DFT results

SevenNet-l3i5 (machine-learned potential) run on ScSb2O4Cl (P4/mmm, tetragonal) finished: volume = 15.2 Å³ per atom
DFT (r2SCAN) run on CoSn8 (P-62m, hexagonal) (remark: doubtful) finished: density of states within about 0.2 eV of the Fermi level = 0.500 states/eV per atom
PET-OMat-S (machine-learned potential) run on Nb2Co3Ir (R-3m) finished: shear modulus (Hill average) = 109.0 GPa, Young's modulus (Hill average) = 282.2 GPa, elastic constant C11 = 383.9 GPa, elastic constant C12 = 151.3 GPa, elastic constant C13 = 164.4 GPa, elastic constant C33 = 339.3 GPa
DFT (PBEsol) run on CeIr3 (R-3m, rhombohedral), -1.6% uniaxial strain along [11-20] (remark: doubtful: the cells may differ in a second way, such as a distortion that only some of them made, so their differences needn't come from the stated change) finished: density of states within about 0.4 eV of the Fermi level = 1.517 states/eV per atom, energy relative to the unstrained cell = 1.651 meV/atom, uniaxial stress, positive in tension = -3.063 GPa
MACE-MPA-0 (machine-learned potential) run on MoFe4Au (F-43m, cubic), +1% biaxial strain in the (001) plane finished: energy relative to the unstrained cell = 2.323 meV/atom, mean in-plane stress, positive in tension = 2.849 GPa
PET-OMat-S (machine-learned potential) run on La6CoSn2 (P-62m), +1.5% biaxial strain in the (0001) plane, other dimensions held finished: energy relative to the unstrained cell = 3.647 meV/atom, mean in-plane stress, positive in tension = 1.208 GPa
PET-OMat-S (machine-learned potential) run on Mn4GaAlN2 (P-6m2) finished: lowest optical phonon at the zone centre (negative if imaginary) = 77.72 cm⁻¹
EAM (force field) run on Fe2Pd3Ni3 (Pm, monoclinic), -0.75% biaxial strain in the (001) plane finished: volume = 12.7 Å³ per atom
r2SCAN+rVV10 run on Cs2CoSeSF (Cm), +2% uniaxial strain along [11-20] (remark: doubtful) finished: mean electron effective mass = 0.90 electron masses
DFT (r2SCAN) run on B-Ta2O5 (C2/c, monoclinic), +0.75% uniaxial strain along [100] finished: energy relative to the unstrained cell = 0.509 meV/atom, uniaxial stress, positive in tension = 2.011 GPa
DFT (PBEsol) run on MnTeS2 (R-3m, rhombohedral) finished: lattice constant a = 3.350 Å, lattice constant c = 23.50 Å, density = 5.378 g/cm³, mean distance to the nearest neighbour = 2.392 Å, shortest distance from S to its first shell of neighbours = 2.296 Å, longest distance from S to its first shell of neighbours = 2.296 Å
PBEsol+DMFT run on TiSe2 (Pnma, orthorhombic) finished: largest lasting moment of a d shell in the paramagnet = 0.032 μB, largest instantaneous moment of a d shell = 1.473 μB, mass enhancement of the quasiparticles = 1.100
DFT (PBEsol) run on KRb5Ag2Br4 (C2/m), -2.25% uniaxial strain along [100], other dimensions held finished: mean electron effective mass = 0.67 electron masses
SevenNet-l3i5 (machine-learned potential) run on YGaBr6 (Fm-3m, cubic) finished: volume = 41.1 Å³ per atom
r2SCAN+rVV10 run on Sr2ScIn3O8 (R-3m, rhombohedral) finished: volume = 14.8 Å³ per atom
DFT (PBEsol) run on Cd3Be5S4Se4 (P3m1), at 12 GPa finished: mean electron effective mass = 0.20 electron masses
M05-2X run on Ga5P3As2 (C2) finished: calculated band gap = 3.98 eV [lab value: GaAs0.4P0.6 (alloy, F-43m): band gap 2.1 eV (300 K)]
DFT (PBEsol) run on ScGe2 (Cmcm, orthorhombic), -2.4% biaxial strain in the (001) plane finished: volume = 17.2 Å³ per atom
DFT (LDA) run on C3H8ClNO4 (P2_1/c, monoclinic), at 3 GPa finished: calculated smallest direct gap = 6.813 eV
PBEsol+SOC run on Nb3Co2Rh (Cm, monoclinic), at 12 GPa finished: density of states within about 0.4 eV of the Fermi level = 1.030 states/eV per atom
r2SCAN+D3(BJ) run on Rb6GaBAs4 (C2, monoclinic) finished: calculated smallest direct gap = 1.700 eV
BEEF-vdW run on Ga6Se3S2 (R-3m, rhombohedral) finished: density of states within about 0.4 eV of the Fermi level = 0.192 states/eV per atom
GAM run on LiIn2GaI4 (P2/m, monoclinic) (remark: doubtful) finished: mean electron effective mass = 0.37 electron masses
HISS run on LiScRhSb (F-43m, cubic) finished: calculated smallest direct gap = 1.547 eV, hole mass (harmonic mean over directions) = 0.264 m_e